compound & symmetry & case & method & remark & result & observed \\
\hline
Co2C & Pnnm & - & HISS & - & electronic density of states near the Fermi level (within about 0.2 eV) 0.434 states/eV per atom & - \\
thiogallate-type CdAl2Se4 & - & - & GW (G0W0 from r2SCAN) & - & calculated smallest direct gap 3.586 eV & optical gap = 2.95 eV (assuming a direct transition, at room temperature, by optical transmittance and reflectance, on a single crystal) \\
RhInO4 & P2_1/c & - & DFT-PBEsol & - & V/N 11.5 Å³/atom & - \\
ordered In0.2Ga0.6Al0.2Sb & Imm2 & - & TPSSh & - & calculated smallest direct gap 0.634 eV & - \\
NbW & P4/nmm & - & MS1 & - & V/N 16.6 Å³/atom & - \\
CaMgIn & P4/nmm & - & vdW-DF-cx & - & electronic density of states near the Fermi level (within about 0.2 eV) 0.461 states/eV per atom & - \\
La2Ru2Zn & Immm & - & DFT-PBEsol & - & lowest zone-center optical phonon frequency (negative if imaginary) 57.46 1/cm & - \\
RaSr2Se3 & P-3m1 & - & hybrid DFT (HSE06) & - & calculated smallest direct gap 3.405 eV & - \\
Ta4ZnGeC2 & P-6m2 & - & PET-OMAD-S (machine-learned potential) & without LO-TO splitting & ω_max(Γ) 670 1/cm & - \\
La4CuZn & P4/mmm & - & BEEF-vdW & - & formation energy from the elements -0.17 eV per atom & - \\
V2TiMoSi4 & Pmm2 & - & SOGGA & - & formation energy from the elements -0.49 eV per atom & - \\
Rb2TlI3 & Immm & (001) plane strained biaxially by -1.5% & PET-OMat-S (machine-learned potential) & - & lowest zone-center optical phonon frequency (negative if imaginary) 26.34 1/cm & - \\